According to DFT-r2SCAN, TlAuZrTe3 [Cmc21] has a ΔHf of -0.65 eV atom⁻¹.
At the r2SCAN+rVV10 level, In3Zn4N5F2 [I-4m2] shows a ΔHf of -0.63 eV atom⁻¹.
At the DFT-r2SCAN level, the rubidium gold fluoride RbAuF4 [I4/mcm] shows a ΔHf of -1.96 eV atom⁻¹.
According to rev-vdW-DF2, Li2(BH4)Cl [I41/a] has a ΔHf of -0.73 eV atom⁻¹.
According to DFT-r2SCAN, the potassium thallium tin oxide KTlSn2O3 [Cm] has a ΔHf of -1.32 eV atom⁻¹.
At the DFT-r2SCAN level, the scandium niobium nitride ScNbN2 [R3m] shows a ΔHf of -1.77 eV atom⁻¹.
At the DFT-r2SCAN level, RbGeCl3 [P21/m] shows a ΔHf of -1.51 eV atom⁻¹.
According to DFT-PBEsol, intermetallic Tm2NiPd3Pb2 [Pn-3m] has a ΔHf of -0.60 eV atom⁻¹.
According to DFT-r2SCAN, intermetallic Sr2In [P63/mmc] has a ΔHf of -0.38 eV atom⁻¹.
According to DFT-r2SCAN, the titanium tungsten boride TiWB2 [Pmma] has a ΔHf of -0.79 eV atom⁻¹.
According to DFT-PBE, LiCuSn [P63/mmc] has a ΔHf of -0.22 eV atom⁻¹.
According to DFT-r2SCAN, the silver bismuth sulfide AgBiS2 [R-3m] has a ΔHf of -0.31 eV atom⁻¹. In the lab, AgBiS2 (phase not stated) shows a formation enthalpy of -118.6 kJ/mol, or -0.3073 eV/atom (298 K, EMF).
At the DFT-PBE level, intermetallic ScIrGa [Pnma] shows a ΔHf of -0.85 eV atom⁻¹.
According to r2SCAN+rVV10, ordered MoTe1.5Se0.5 [P3m1] has a ΔHf of -0.40 eV atom⁻¹.
According to DFT-HSE06, the potassium beryllium chloride KBeCl3 [R32] has a ΔHf of -1.78 eV atom⁻¹.
At the r2SCAN+rVV10 level, RhSbAs [P21/c] shows a ΔHf of -0.57 eV atom⁻¹.
At the DFT-r2SCAN level, YAgS2 [I41md] shows a ΔHf of -1.55 eV atom⁻¹.
According to DFT-r2SCAN, the beryllium gallium oxide BeGa2O4 [P21/m] has a ΔHf of -2.29 eV atom⁻¹.
At the DFT-PBEsol level, the lanthanum nickel aluminum silicide LaNi2Al4Si [Immm] shows a ΔHf of -0.61 eV atom⁻¹.
According to DFT-r2SCAN, the strontium technetium silicide SrTc2Si2 [I4/mmm] has a ΔHf of -0.42 eV atom⁻¹.
According to PBE+D3, BeBrCl [C2/m] has a ΔHf of -1.23 eV atom⁻¹.
According to DFT-r2SCAN, the rhodium lead sulfide Rh3Pb2S2 [R-3m] has a ΔHf of -0.47 eV atom⁻¹.
According to DFT-r2SCAN, SrTl2Sb2Se5 [R3m] has a ΔHf of -0.74 eV atom⁻¹.
At the r2SCAN+D4 level, PtHf2N2Br4 [C2/m] shows a ΔHf of -1.37 eV atom⁻¹.
At the r2SCAN+rVV10 level, the potassium sodium telluride KNa5Te3 [I-4m2] shows a ΔHf of -1.10 eV atom⁻¹.
At the DFT-HSE06 level, the sodium lithium copper telluride NaLi2Cu3Te3 [Imm2] shows a ΔHf of -0.65 eV atom⁻¹.
At the r2SCAN+rVV10 level, the lithium beryllium fluoride LiBeF3 [R-3] shows a ΔHf of -3.35 eV atom⁻¹. Experiment gives LiBeF3 (phase not stated) a formation enthalpy of -394.8 kcal/mol, or -3.424 eV/atom (298 K).
According to DFT-r2SCAN, Cd2MgTeO6 [R3] has a ΔHf of -1.65 eV atom⁻¹.
According to r2SCAN+U, layered MnLi2O3 has a ΔHf of -2.20 eV atom⁻¹. As measured, it has a formation enthalpy of -1230 kJ/mol (powder, quoted experimental value).
According to DFT-r2SCAN, intermetallic CsK2 [P63/mmc] has a ΔHf of 0.02 eV atom⁻¹.
At the r2SCAN+rVV10 level, the sodium strontium oxide Na2Sr2O3 [R-3m] shows a ΔHf of -2.32 eV atom⁻¹.
According to r2SCAN+rVV10, Ac2GeCl2 [P-3m1] has a ΔHf of -2.02 eV atom⁻¹.